{"formula": "AsFe₂S₂Sb", "sg": "P1̄, no. 2", "case": "(001) face, 10.8 Å slab", "xc": "GGA-PBE", "remark": "doubtful", "computed band gap [eV]": 0.00}
{"formula": "ordered In₀.₅Ga₀.₅N", "case": "(112̄0) slab, thickness ≈ 8 Å, indices referred to the ordered cell, Al substituted for the outermost In", "xc": "LDA", "computed band gap [eV]": 1.10}
{"formula": "BaSnF4", "sg": "P4/nmm", "xc": "PBE0@PBE", "computed band gap [eV]": 5.15}
{"formula": "WP2", "sg": "C2/m", "case": "(100) surface, 14.9 Å film", "xc": "rev-vdW-DF2", "computed band gap [eV]": 0.00, "experiment": "bulk WP2 (Cmc21): band gap 0 eV (a metal, no gap)"}
{"formula": "CuPt-ordered InAlP2", "sg": "R3m", "case": "(11-20) surface, 6.1 Å film", "xc": "HSE06@PBE", "computed band gap [eV]": 1.30, "experiment": "Al0.5In0.5P (alloy, F-43m): smallest direct gap 2.61 eV (film, 6e+17 carriers per cm³, p-type cladding layer in laser structure, photoreflectance)"}
{"formula": "CoCu₂Ni", "sg": "I4̄m2, no. 119", "case": "(100) face, 3.5 Å slab", "xc": "GGA-PBEsol", "computed band gap [eV]": 0.00}
{"formula": "PbTe", "case": "(010) film, about 8 Å thick", "xc": "HSEsol", "computed band gap [eV]": 0.93}
{"formula": "kesterite CZTSe", "xc": "GGA-PBEsol", "computed band gap [eV]": 0.00, "experiment": "band gap 1.05 eV (kesterite, 300 K, direct)"}